Computed values

We ran PW91 on Hf₂TiMoSi₄ (space group Pmmm) and found that its calculated electronic band gap is 0.00 eV.
We ran GGA-PBE on vacancy-ordered double perovskite Cs₂SnBr₆ (fixed Cs₂SnCl₆ cell) and found that its calculated electronic band gap is 1.16 eV.
When Zr₆MnTe₂ (space group P-62m) ((10-10) plane strained biaxially by +3%) is calculated with HSE, the calculated electronic band gap is 0.00 eV.
We ran GW (G0W0 from PBE) on Ga₃AlAs₄ (space group P3m1) and found that its calculated electronic band gap is 1.40 eV. When Ga0.75Al0.25As (alloy, F-43m) is measured, the band gap is 1.81 eV (film, 300 K, direct, reflectivity).
We ran GW (G0W0 from PBEsol) on Cs₃BrI₂ (space group P4/mmm) and found that its calculated electronic band gap is 5.89 eV.
We ran HSEsol on YIn2N3 (space group P-3m1) (on the lattice of YSc2N3) and found that its calculated electronic band gap is 2.21 eV.
We ran HSE on LuBiAl2O6 (space group P4/mmm) and found that its calculated electronic band gap is 3.98 eV.
When Ga₂TeSe (space group P6₃mc) is calculated with r2SCAN+D3(BJ), the calculated electronic band gap is 0.90 eV. As measured, GaTe0.5Se0.5 (alloy, monoclinic, C2/m) has a band gap of 1.8 eV (nanostructure, photoluminescence).
We ran PBE0@PBE on AgGaSeS (space group I2₁2₁2₁) ((001) in-plane biaxial strain of -3%, no out-of-plane cell relaxation) and found that its calculated electronic band gap is 2.71 eV. In experiments on AgGaSeS (alloy, I-42d), the band gap is 2.33 eV (nanostructure, UV-vis absorption edge extrapolation).
When HfS₂ (space group Pa-3) is calculated with HSE06@PBE, the calculated electronic band gap is 1.41 eV. In experiments on HfS2 (1T layered, P-3m1), the band gap is 2.0 eV.
We ran GGA-PBE on Ta₂Nb₃N₅ (space group P-6m2) ((0001) in-plane biaxial strain of +2.4%, no out-of-plane cell relaxation) and found that its calculated electronic band gap is 0.00 eV.
We ran LDA on Mg₂Zn₃O₅ (space group I-4m2) (under 3 GPa pressure) and found that its calculated electronic band gap is 1.54 eV. Measurements on Zn0.6Mg0.4O (alloy, wurtzite, P63mc) find an optical gap of 4.35 eV (film, 298 K, approximate, excitonic absorption edge, barrier layers, optical transmittance).
When quartz-type GeO₂ ((0001) plane strained biaxially by -1.2%) is calculated with HSE06@PBE, the calculated electronic band gap is 5.27 eV. When unstrained GeO2 (hexagonal, quartz type, P3121) is measured, the band gap is 6.6 eV.
We ran PBE+D3 on MgZnSi₂N₄ (space group P2₁) and found that its calculated electronic band gap is 3.77 eV.
We ran r²SCAN on V₂W₃C₂N₃ (space group Pm) ((001) plane strained biaxially by -1.5%) and found that its calculated electronic band gap is 0.00 eV.
We ran GGA-PBE on In₃Ga₄P₇ (space group R3m) ((0001) plane strained biaxially by -4.5%) and found that its calculated electronic band gap is 0.68 eV.
We ran HSE06@PBE on GaBNP (space group R3m) and found that its calculated electronic band gap is 1.66 eV.
When BaPbZr₂O₆ (space group Pmm2) (uniaxially strained by -0.5% along [001]) is calculated with GGA-PBEsol, the calculated electronic band gap is 3.29 eV.
We ran GGA-PBE on Ni₅Al₃ (space group Cmmm) (fixed Ni₅Ga₃ cell) and found that its calculated electronic band gap is 0.00 eV.
We ran LAK on KHgCl₃ (space group Pm-3m) and found that its calculated electronic band gap is 0.25 eV.
We ran GGA-PBEsol on CdZnSn₂O₆ (space group R3) (uniaxially strained by -1.5% along [11-20]) and found that its calculated electronic band gap is 1.26 eV.
We ran HSE06@PBE on B₆N₅P (space group R3) ((0001) plane strained biaxially by -3.6%) and found that its calculated electronic band gap is 4.30 eV.
When WMoSSe₃ (space group Cm) (strained +3.6% in shear between [010] and [100]) is calculated with r2SCAN+rVV10 (remark: doubtful: the k-points may have missed a band edge, or a crossing of bands), the calculated electronic band gap is 0.85 eV.
When Na₃Li₃Cl₄I₂ (space group P2/m) ((100) plane strained biaxially by +3%) is calculated with GGA-PBEsol, the calculated electronic band gap is 2.74 eV.